crystal; space group; case; method; remark; computed bandgap [eV]; measured
Ca₂SiO₄ (dicalcium silicate); I4/mmm, no. 139; external pressure of 16 GPa; DD-RSH-CAM; -; 7.95; -
Hf₄Ga₂GeC; P-3m1, no. 164; -; WC; -; 0.00; -
Pt₃AgCd₂; P4/mmm, no. 123; -; MS2; -; 0.00; -
CaTiPb₂O₆; F-43m, no. 216; at the lattice parameters of SrTiPb₂O₆; EV93; -; 2.13; -
Rh₁₀SnGe₅; Pm, no. 6; biaxial ε_∥ = -1.5%, (001) plane; DFT-HSE06; -; 0.00; -
FeGa₂Al₆; P-62m, no. 189; ferromagnetic alignment; DFT-r2SCAN; -; 0.00; -
Cs2MnF2Br4; I4/mmm; on the lattice of Cs2MnF2Cl4; DFT-HSE06; -; 0.42; -
NaTlIn2ICl3; Pm; -; HSE12; -; 2.42; -
C₁₈H₈N₄Te₂; C2/m, no. 12; biaxial ε_∥ = -1%, (001) plane; HSE06+D3(BJ); -; 0.00; -
AgCu₂Ga₅; Cm, no. 8; -; DFT-r2SCAN; -; 0.00; -
Cu₂CdSiS₄; I-42m, no. 121; -; WC; -; 0.94; Cu2CdSiS4 (wurtz-stannite, Pmn21): band gap = 2.45 eV (300 K, indirect)
Li₂BaSnSTeSe₂; Cm, no. 8; -; DFT-HSE06; -; 2.31; -
TaMnIr₂; Pmmm, no. 47; biaxial ε_∥ = -0.75%, (001) plane; PBEsol+DMFT; not the ground state; 0.00; -
BaLa2Nb2O9; I4/mmm; -; PBE0; -; 3.75; -
Cd4Hg3S6Se; R3m; -; DFT-HSE06; -; 0.67; -
SrCu2GeSb2; P-3m1; +2% biaxial strain in the (0001) plane, other dimensions held; DFT-PBEsol; -; 0.00; -
C3S8; P-1; -; HSE06+D3; -; 2.51; -
Cd2Al2Se3Te2; P-3m1; +3% biaxial strain in the (0001) plane; r2SCAN0; -; 2.82; -
Y4BiS3; I4/mmm; -; DFT-HSE06; -; 0.00; -
FeCo₂Pd; P3m1, no. 156; -; DFT-HSE06; -; 0.00; -
LaFCl₂; R3m, no. 160; uniaxial strain ∥ [1-100]: +1.5%, transverse dimensions constant; rSCAN; -; 4.71; -
CdS₂O₇ (cadmium disulfate); P-1, no. 2; at the lattice parameters of MgS₂O₇; DFT-HSE06; -; 6.44; -
Ag₃VF₇; Cm, no. 8; at the lattice parameters of Ag₃MnF₇; DFT-r2SCAN; -; 0.00; -
PdGeTe₃; C2/m, no. 12; -; DFT-HSE06; -; 0.66; -
Al₈As₇Sb; R3, no. 146; -; r2SCANh; -; 0.93; -
Pb2SnS3; Amm2; -1% uniaxial strain along [001]; DFT-HSE06; -; 1.22; -
wolframite-type scandium tantalate; P2/c, no. 13; uniaxial strain ∥ [010]: +2.4%, transverse dimensions constant; DFT-HSE06; -; 5.73; -
Zr₂Ni₂Cu; C2/c, no. 15; -; SOGGA11; -; 0.00; -
MnCoBi3; Cmmm; -; rev-vdW-DF2; -; 0.00; -
C₂H₈IN; C2/m, no. 12; external pressure of 1.5 GPa; HSE06+D3(BJ); -; 5.86; -
CrGaSe₃; P2₁/m, no. 11; AFM stacking of FM (010) layers; CAM-B3LYP; -; 4.32; -
SiGe₄; R-3m, no. 166; biaxial ε_∥ = +1%, (11-20) plane; DFT-HSE06; -; 0.89; unstrained Ge0.8Si0.2 (diamond, random alloy, Fd-3m): band gap = 0.85 eV (300 K)